monoclinic FeTe2O5Br (P2_1/c, #14)
functional: r2SCAN
volume per atom: 17.1 Å3/atom
experiment: volume = 16.67 Å³/atom (291 K, diffraction)

Nd2Ti2O7 (P21)
functional: r2SCAN0
volume per atom: 12.2 Å3/atom
experiment: volume = 12.26 Å³/atom (293 K, diffraction)

antifluorite lithium selenide (Fm-3m, #225)
functional: vdW-DF-cx
lattice parameter along the a axis: 6.002 Å
experiment: a = 6.002 Å (antifluorite)

Cu3Au-type Pd3Sn
functional: revPBE
lattice parameter along the a axis: 4.064 Å
experiment: a = 3.978 Å (ordered Cu3Au type)

CsLu7S11 (Cmce)
functional: HSEsol
computed band-gap energy: 2.72 eV

orthorhombic AlOCl (aluminum oxychloride) (Pmmn, #59)
functional: r2SCAN0
ΔEf: -2.69 eV per atom
experiment: formation enthalpy = -794.8 kJ/mol (powder, 298 K, solution calorimetry)

orthorhombic Na2ZnSn2S6 (Fdd2, #43)
functional: r2SCAN
lattice parameter along the a axis: 13.071 Å
lattice parameter b: 23.711 Å
experiment: a = 12.951, b = 23.58, c = 7.285 Å (293 K, diffraction, on the paper's own axes)

chalcopyrite copper aluminum ditelluride
functional: PBE+D3
volume per atom: 26.9 Å3/atom

trigonal Bi4GeTe7 (P-3m1, #164)
functional: revTPSS
volume per atom: 33.4 Å3/atom

Cr5B3 (I4/mcm)
functional: SCAN
remark: in its own antiferromagnetic order
net magnetization: 0.00 μ_B/atom

A15 V3Ga (Pm-3n)
functional: r2SCAN+rVV10
ΔEf: -0.25 eV per atom

calcite-type iron carbonate
functional: PBE+D3
remark: D3 may have made this false
high-frequency dielectric constant: 8.62